DFT results

HSE predicts that Ni3Te2Se4 (C2/m) has a calculated band gap of 0.0 eV.
r2SCAN+U gives BaMoF6 (R-3) (remark: elastically unstable) an elastic constant (C11) of 6.4 GPa, an elastic constant (C12) of 13.9 GPa, an elastic constant (C13) of 6.2 GPa, an elastic constant (C33) of 24.2 GPa, an elastic constant (C44) of 8.6 GPa and an elastic constant (C14) of -1.0 GPa.
r²SCAN gives tetragonal CaCuAuGa2 (No. 119) a bulk modulus of 78 GPa.
r²SCAN predicts that orthorhombic Sr2LaPd (No. 63) has a site moments (Sr) of 0.03 μB and a site moments (La) of 0.09 μB.
HSE gives Ba2CuAuSb2 (P-6m2) a calculated band gap of 0.1 eV.
r²SCAN predicts that tetragonal PbBiO2At (No. 107) has a mean Bader basin volume (Pb) of 24.0 Å³, a mean Bader basin volume (Bi) of 20.9 Å³, a mean Bader basin volume (O) of 13.9 Å³ and a mean Bader basin volume (At) of 44.5 Å³.
r2SCAN+U gives monoclinic Ba2AcUO6 (No. 14) an electrons per atom (filled shells, Ba 5p) of 5.9, a band centre from the valence band top (filled shells, Ba 5p) of -12.08 eV, an electrons per atom (filled shells, Ac 6d) of 1.1, a band centre from the valence band top (filled shells, Ac 6d) of -3.22 eV, an electrons per atom (filled shells, Ac 5f) of 0.5 and a band centre from the valence band top (filled shells, Ac 5f) of -2.60 eV.
r²SCAN gives cubic ScCoCuIn (No. 216) a formation energy of -0.3 eV/atom.
r2SCAN + SOC predicts that cubic K3HTe (No. 221) has a valence split off energy of 0.68 eV, a valence spin splitting of 0.00 meV, a valence spin splitting coefficient α of 0.00 eV Å, a conduction split off energy of 0.005 eV and a conduction spin splitting of 0.00 meV.
r²SCAN predicts that orthorhombic ScPd6Au5 (No. 71) has an interband ε2 (0.5 eV) of 90, an interband ε2 (0.75 eV) of 38, an interband ε2 (1 eV) of 30, an interband ε2 (1.25 eV) of 26, an interband ε2 (1.5 eV) of 23 and an interband ε2 (2 eV) of 22.
r2SCAN+U shifted to the HSE06 gap gives orthorhombic UOCl2 (No. 55) a refractive index at long wavelengths of 1.96, an electronic permittivity of 3.83, a refractive index at 589 nm of 2.02, a birefringence at long wavelengths of 0.051, a birefringence at 589 nm of 0.061 and an onset of direct absorption at 1 per μm of 2.79 eV.
r²SCAN predicts that tetragonal ordered Hf1.5Ti0.5Pd (No. 99) has a states at Fermi level with spin-orbit coupling of 0.59 per eV per atom.
r²SCAN gives tetragonal Sr3Cu2O7 (No. 139) an interband ε2 (0.5 eV) of 14, an interband ε2 (0.75 eV) of 15, an interband ε2 (1 eV) of 14, an interband ε2 (1.25 eV) of 12, an interband ε2 (1.5 eV) of 8.2 and an interband ε2 (2 eV) of 7.1.
r²SCAN gives half-Heusler LuNiSb a bulk over shear modulus of 1.54, a longitudinal sound speed of 4.49 km/s, a transverse sound speed of 2.65 km/s, a mean sound speed of 2.93 km/s, a Debye temperature of 321 K and a minimum lattice thermal conductivity of 0.74 W/(m K). When it is measured, the longitudinal speed of sound is 4.5 km/s (polycrystal, 295 K, ultrasonic pulse measurement) and the transverse speed of sound is 2.585 km/s (polycrystal, 295 K, ultrasonic pulse measurement).
r²SCAN gives tetragonal Pd7GaAs2 (No. 139) a field gradient Vzz (Ga) of -1.45 ×10²¹ V/m², a field gradient's asymmetry (Ga) of 0.00, a quadrupole coupling size (Ga) of 5.99 MHz, a highest NQR line (Ga) of 2.99 MHz, a field gradient Vzz (As) of -3.59 ×10²¹ V/m² and a field gradient's asymmetry (As) of 0.00.
r²SCAN gives Sc12Co6Sb (Im-3) a bulk modulus of 78 GPa.